Calculated properties

crystal & symmetry & system & theory & calculated least direct gap [eV] & experiment \\
\hline
Na2Ti6O13 & C2/m, No. 12 & based on the r2SCAN crystal structure & hybrid DFT (HSE06) & 4.65 & band gap 3.5 eV (powder) \\
Rb2ZrF6 & P-3m1 & - & DFT-LDA & 6.98 & - \\
α-InCl & P213, No. 198 & - & r2SCAN0 & 3.72 & - \\
Sr2CaWO6 & P21/c & - & r2SCAN0 & 5.83 & band gap 3.51 eV (double perovskite, powder, optical gap quoted from earlier work) \\